Cu2CoSnS4 (I-42m): calculated and measured properties

Volume. Experiment gives 19.63 Å³/atom (diffraction). Calculations give 19.2 Å³/atom with vdW-DF3-opt2, 19.1 Å³/atom with r²SCAN+rVV10, 20.51 Å³/atom with RPBE, 19.77 Å³/atom with r²SCAN0, 19.97 Å³/atom with HSE, 19.66 Å³/atom with GGA-PBE, 19.6 Å³/atom with MS2, 19.67 Å³/atom with optB88-vdW, 19.39 Å³/atom with r²SCAN, 17.92 Å³/atom with DFT-LDA, 18.69 Å³/atom with AM05, 18.58 Å³/atom with GGA-PBEsol, 21.67 Å³/atom with vdW-DF2 and 19.93 Å³/atom with PBE0.

Debye temperature. Measurements give 276.4 K (stannite, ceramic, 97% dense, 300 K, from elastic constants, ultrasonic). Calculations give 329 K with r²SCAN.

Lattice constant a. In the lab it is 5.4 Å (stannite, powder XRD). Calculations give 5.345 Å with r²SCAN+D3, 5.325 Å with GGA-PBEsol, 5.389 Å with rev-vdW-DF2, 5.415 Å with PBE0, 5.416 Å with GGA-PBE, 5.262 Å with DFT-LDA, 5.379 Å with vdW-DF3-opt2, 5.385 Å with r²SCANh, 5.418 Å with HSE, 5.381 Å with optB86b-vdW, 5.403 Å with r²SCAN0, 5.376 Å with r²SCAN, 5.487 Å with RPBE and 5.449 Å with PBE+U.